{"compound": "HoIr", "space_group": "Pm-3m", "experiment": "a = 3.383 Å (diffraction)", "method": "B3LYP", "cell length a [angstrom]": 3.433}
{"compound": "tetragonal TiRh", "space_group": "No. 123", "experiment": "a = 2.988, c = 3.35 Å (diffraction)", "method": "vdW-DF3-opt2", "cell length a [angstrom]": 2.938, "length of lattice vector c [angstrom]": 3.392}
{"compound": "tetragonal BaCuTeF", "space_group": "No. 129", "experiment": "a = 4.43, c = 9.371 Å (cell quoted from ICSD entry 245624)", "method": "RPBE", "cell length a [angstrom]": 4.501, "length of lattice vector c [angstrom]": 9.720}
{"compound": "CdCl2-type nickelous chloride", "experiment": "a = 3.465, c = 17.304 Å (single crystal, single-crystal X-ray diffraction)", "method": "vdW-DF3-opt2", "cell length a [angstrom]": 3.448, "length of lattice vector c [angstrom]": 16.809}
{"compound": "rutile magnesium difluoride", "experiment": "a = 4.62, c = 3.05 Å (rutile)", "method": "DFT (PBE)", "cell length a [angstrom]": 4.699, "length of lattice vector c [angstrom]": 3.093}
{"compound": "C15 CaAl2", "space_group": "Fd-3m", "experiment": "a = 8.04 Å (C15 (Cu2Mg type), diffraction)", "method": "r2SCAN-L", "cell length a [angstrom]": 7.924}
{"compound": "PtSe2", "space_group": "P-3m1", "experiment": "a = 3.732, c = 5.072 Å (CdI2 type)", "method": "r2SCAN meta-GGA", "cell length a [angstrom]": 3.715, "length of lattice vector c [angstrom]": 5.840}
{"compound": "dysprosium gallium garnet (DyGG)", "experiment": "a = 12.32 Å (garnet)", "method": "DFT (PBE)", "cell length a [angstrom]": 12.410}
{"compound": "trigonal Pt2Al3", "space_group": "No. 164", "experiment": "a = 4.207, c = 5.173 Å (Ni2Al3 type, powder XRD with LaB6 standard)", "method": "DFT (PBE)", "cell length a [angstrom]": 4.237, "length of lattice vector c [angstrom]": 5.238}
{"compound": "face-centered cubic gold", "experiment": "a = 4.07 Å (face-centered cubic, 293 K, printed as angstrom, possibly old kX scale)", "method": "BEEF-vdW", "cell length a [angstrom]": 4.211}
{"compound": "Co2SiO4", "space_group": "Pnma", "experiment": "a = 10.3, b = 6.003, c = 4.782 Å (300 K, diffraction, on the paper's own axes)", "method": "B3LYP", "cell length a [angstrom]": 10.402, "unit-cell edge length b [angstrom]": 6.066, "length of lattice vector c [angstrom]": 4.818}
{"compound": "K3Ta2AsS11", "space_group": "Cc", "method": "AM05", "cell length a [angstrom]": 14.416, "unit-cell edge length b [angstrom]": 12.906, "length of lattice vector c [angstrom]": 9.566, "unit-cell angle β [°]": 98.43}